Simulation summary

PET-OMat-S (machine-learned potential) predicts that Cd3Ga2 (P-3m1) (on the lattice of Ag3Ga2) (remark: without LO-TO splitting) has a maximum zone-center phonon frequency (no LO-TO splitting) of 214 cm⁻¹. HSE12 gives LuCoC<sub>2</sub> (Amm2) (shear strain of +2.25% between the [001] and [010] directions) (remark: doubtful: the differences between the cells may be largely numerical noise or rounding; without LO-TO splitting) a maximum zone-center phonon frequency (no LO-TO splitting) of 1398 cm⁻¹. PET-MAD-S 1.6 (machine-learned potential) predicts that Al<sub>4</sub>NP<sub>2</sub>Bi (P-4m2) (in the unit cell of Al<sub>4</sub>NP<sub>2</sub>Sb) (remark: without LO-TO splitting) has a maximum zone-center phonon frequency (no LO-TO splitting) of 526 cm⁻¹. DFT (r2SCAN) predicts that Zn<sub>6</sub>S<sub>2</sub>SeTe<sub>3</sub> (P3m1) (remark: without LO-TO splitting) has a maximum zone-center phonon frequency (no LO-TO splitting) of 325 cm⁻¹. PET-OMAD-S (machine-learned potential) gives Mg2HfTiN4 (P2/m) (remark: without LO-TO splitting) a maximum zone-center phonon frequency (no LO-TO splitting) of 706 cm⁻¹. DFT-LDA gives SnS<sub>2</sub> (I4/mmm) (remark: without LO-TO splitting) a maximum zone-center phonon frequency (no LO-TO splitting) of 248 cm⁻¹. In experiments on SnS2 (P-3m1), the highest zone-centre phonon is 339 cm⁻¹ (single crystal, room-temperature far-infrared reflectivity). DFT (r2SCAN) predicts that Li2Tl2STe3 (C2) (-0.5% biaxial strain in the (001) plane) (remark: without LO-TO splitting) has a maximum zone-center phonon frequency (no LO-TO splitting) of 376 cm⁻¹. PET-MAD-S 1.6 (machine-learned potential) predicts that CuSiP2 (I-42d) (remark: without LO-TO splitting) has a maximum zone-center phonon frequency (no LO-TO splitting) of 446 cm⁻¹. rVV10 predicts that NbBS (R-3m) (in the unit cell of NbBSe) (remark: without LO-TO splitting) has a maximum zone-center phonon frequency (no LO-TO splitting) of 619 cm⁻¹. DFT (PBEsol) gives MgCdZn2S4 (Cm) (+0.8% biaxial strain in the (001) plane) (remark: without LO-TO splitting) a maximum zone-center phonon frequency (no LO-TO splitting) of 346 cm⁻¹. DFT (PBEsol) predicts that Al<sub>5</sub>NAs<sub>4</sub> (Imm2) (in the unit cell of Ga<sub>5</sub>NAs<sub>4</sub>) (remark: without LO-TO splitting) has a maximum zone-center phonon frequency (no LO-TO splitting) of 638 cm⁻¹. EAM (force field) predicts that Ag<sub>4</sub>Al<sub>3</sub> (Immm) (+2% (001) biaxial strain, out-of-plane dimension fixed) (remark: doubtful: it relaxed to a cell whose proportions differ from the given one's by over 8%; without LO-TO splitting) has a maximum zone-center phonon frequency (no LO-TO splitting) of 231 cm⁻¹. PET-MAD-S 1.6 (machine-learned potential) gives YCu<sub>2</sub>P<sub>2</sub> (P-3m1) (remark: without LO-TO splitting) a maximum zone-center phonon frequency (no LO-TO splitting) of 343 cm⁻¹. WC gives Li<sub>2</sub>RhSb (F-43m) (remark: without LO-TO splitting) a maximum zone-center phonon frequency (no LO-TO splitting) of 396 cm⁻¹. rVV10 gives ScHAt<sub>2</sub> (P6<sub>3</sub>/mmc) (remark: without LO-TO splitting) a maximum zone-center phonon frequency (no LO-TO splitting) of 846 cm⁻¹. PET-MAD-S 1.6 (machine-learned potential) predicts that AlPbO3 (P-31m) (remark: without LO-TO splitting) has a maximum zone-center phonon frequency (no LO-TO splitting) of 687 cm⁻¹. DFT (PBEsol) gives CaGeIn4O8 (R3m) (remark: without LO-TO splitting) a maximum zone-center phonon frequency (no LO-TO splitting) of 640 cm⁻¹. DFT (PBEsol) predicts that CuAl2-type Ta<sub>2</sub>Ni (I4/mcm) (biaxial ε<sub>∥</sub> = +2%, (100) plane) (remark: without LO-TO splitting) has a maximum zone-center phonon frequency (no LO-TO splitting) of 316 cm⁻¹. DFT (PBEsol) predicts that ordered Al<sub>0.75</sub>Ga<sub>0.25</sub>P<sub>0.5</sub>As<sub>0.5</sub> (Amm2) (ε_[100] = +0.8%, uniaxial) (remark: without LO-TO splitting) has a maximum zone-center phonon frequency (no LO-TO splitting) of 417 cm⁻¹. DFT (r2SCAN) predicts that ordered Sc<sub>0.375</sub>In<sub>0.375</sub>Al<sub>0.25</sub>N (P2/m) (under uniaxial strain of -3% in the [010] direction, other dimensions fixed) (remark: without LO-TO splitting) has a maximum zone-center phonon frequency (no LO-TO splitting) of 704 cm⁻¹. PBEsol+SOC gives K2CuIrH6 (P-3m1) (remark: without LO-TO splitting) a maximum zone-center phonon frequency (no LO-TO splitting) of 1942 cm⁻¹. DFT (PBEsol) predicts that VGeP (P4/nmm) (on the lattice of TaGeP) (remark: without LO-TO splitting) has a maximum zone-center phonon frequency (no LO-TO splitting) of 338 cm⁻¹. MACE-MPA-0+D3(BJ) (machine-learned potential) gives Rb<sub>2</sub>CuAuO<sub>4</sub> (Amm2) (remark: without LO-TO splitting) a maximum zone-center phonon frequency (no LO-TO splitting) of 604 cm⁻¹. DFT (PBEsol) gives ordered GaAs<sub>0.5</sub>Sb<sub>0.5</sub> (Cm) (ε_[100] = -3%, uniaxial) (remark: without LO-TO splitting) a maximum zone-center phonon frequency (no LO-TO splitting) of 265 cm⁻¹. hybrid DFT (HSE06) predicts that Li<sub>2</sub>NaInCl<sub>6</sub> (R3) (remark: without LO-TO splitting) has a maximum zone-center phonon frequency (no LO-TO splitting) of 279 cm⁻¹. DFT (r2SCAN) predicts that M-YTaO4 (C2/c) (+3% uniaxial strain along [100]) (remark: without LO-TO splitting) has a maximum zone-center phonon frequency (no LO-TO splitting) of 812 cm⁻¹. When unstrained YTaO4 (C2/c) is measured, the highest zone-centre phonon is 825 cm⁻¹ (powder, Raman at room temperature). DFT (PBEsol) predicts that FePt<sub>2</sub>Ni (P4/mmm) (biaxial ε<sub>∥</sub> = -0.5%, (001) plane) (remark: without LO-TO splitting) has a maximum zone-center phonon frequency (no LO-TO splitting) of 236 cm⁻¹. DFT-LDA predicts that delafossite CuInO<sub>2</sub> (shear strain of +2.4% between the [11-20] and [1-100] directions) (remark: without LO-TO splitting) has a maximum zone-center phonon frequency (no LO-TO splitting) of 676 cm⁻¹. In the lab, unstrained CuInO2 (3-layer polytype, R-3m) shows a highest zone-centre phonon of 678 cm⁻¹ (powder, Raman). DFT (PBEsol) predicts that RhAsSe (P2<sub>1</sub>3) (P = 10 GPa) (remark: without LO-TO splitting) has a maximum zone-center phonon frequency (no LO-TO splitting) of 306 cm⁻¹. DFT (PBEsol) predicts that Ba<sub>2</sub>Cu<sub>3</sub>S<sub>5</sub> (Cmmm) (remark: without LO-TO splitting) has a maximum zone-center phonon frequency (no LO-TO splitting) of 358 cm⁻¹. DFT (r2SCAN) gives ordered Sn<sub>0.125</sub>Si<sub>0.875</sub> (P-4m2) (biaxial ε<sub>∥</sub> = +2.4%, (001) plane) (remark: without LO-TO splitting) a maximum zone-center phonon frequency (no LO-TO splitting) of 477 cm⁻¹. hybrid DFT (HSE06) gives Co<sub>2</sub>GaGe (Fm-3m) (biaxial ε<sub>∥</sub> = +3%, (001) plane) (remark: without LO-TO splitting) a maximum zone-center phonon frequency (no LO-TO splitting) of 214 cm⁻¹.